Computed values

## As₃CuNa₃Zn₂ in P6̄2m, no. 189
r2SCAN+rVV10 results
bulk modulus K: 42 GPa

## GeLuZn in P6₃/mmc, no. 194
r2SCAN meta-GGA results
bulk modulus K: 89 GPa

## Au₄Yb in I4/m, no. 87
DFT (PBE) results
bulk modulus K: 98 GPa

## TaV3Fe2B4 in Amm2
r2SCAN meta-GGA results
bulk modulus K: 261 GPa

## NiAs-type IrTe
r2SCAN meta-GGA results
bulk modulus K: 158 GPa

## La₂O₂Se in P3̄m1, no. 164
r2SCAN+rVV10 results
bulk modulus K: 101 GPa

## VO2(M2) in C2/m
r2SCAN+U results
bulk modulus K: 218 GPa
experimental value: VO2 (C2/m): bulk modulus 129.1 GPa (nanostructure, X-ray diffraction in a diamond anvil cell)

## Al₂LiO₆Ru in R3, no. 146
r2SCAN meta-GGA results
bulk modulus K: 196 GPa

## Ba₂Br₂Cu₃O₄ in I4/mmm, no. 139
r2SCAN meta-GGA results
bulk modulus K: 56 GPa

## O₅U₂ in C2/m, no. 12
r2SCAN+U results
bulk modulus K: 182 GPa

## NbPd₂ in Immm, no. 71
r2SCAN meta-GGA results
bulk modulus K: 212 GPa

## LiSnY in P6̄2m, no. 189
r2SCAN meta-GGA results
bulk modulus K: 54 GPa

## BaBe2N2 in I4/mcm
r2SCAN meta-GGA results
bulk modulus K: 105 GPa

## Cl₆Cu₄SeV in F4̄3m, no. 216
r2SCAN+U results
bulk modulus K: 45 GPa

## EuMgPb in Pnma
r2SCAN meta-GGA results
bulk modulus K: 38 GPa

## hexagonal BrHg₂N
r2SCAN+rVV10 results
bulk modulus K: 62 GPa

## MgNa₂Sn in P6₃/mmc, no. 194
DFT (PBE) results
bulk modulus K: 23 GPa

## B1 LaN
DFT (PBE) results
bulk modulus K: 122 GPa
experimental value: bulk modulus 135 GPa (rocksalt (B1), powder, 300 K, high-pressure XRD)

## Fe₂O₅Ti in C2/c, no. 15
r2SCAN meta-GGA results
bulk modulus K: 203 GPa

## cubic CsLiMoO₄
r2SCAN meta-GGA results
bulk modulus K: 37 GPa

## Ni₂Si₂Ti in I4/mmm, no. 139, NM calculation
r2SCAN meta-GGA results
bulk modulus K: 180 GPa

## LiSi in I41/a
r2SCAN+rVV10 results
bulk modulus K: 56 GPa

## AlNaNiO₄ in P2/m, no. 10
r2SCAN+rVV10 results
bulk modulus K: 99 GPa

## LaThSb in P4/nmm
r2SCAN+rVV10 results
bulk modulus K: 64 GPa

## AuGe₂Ni in P3̄m1, no. 164
r2SCAN meta-GGA results
bulk modulus K: 128 GPa

## Zr4NiBi2 in I4/mcm
DFT (PBE) results
bulk modulus K: 80 GPa

## Cs₃O₁₈Sb₅Zn₄ in P6̄2c, no. 190
r2SCAN+rVV10 results
bulk modulus K: 58 GPa

## TaW6Ge in P4/mmm, no spin
r2SCAN meta-GGA results
bulk modulus K: 274 GPa

## Cu₆NiSn₂ in P3m1, no. 156
r2SCAN meta-GGA results
bulk modulus K: 140 GPa

## Re₂V in I4/mmm, no. 139
r2SCAN meta-GGA results
bulk modulus K: 333 GPa

## full-Heusler Co₂GaZr in Fm3̄m, no. 225
DFT (PBE) results
bulk modulus K: 166 GPa

## CoOsRu₂Ta₄ in I4/mmm, no. 139
r2SCAN meta-GGA results
bulk modulus K: 261 GPa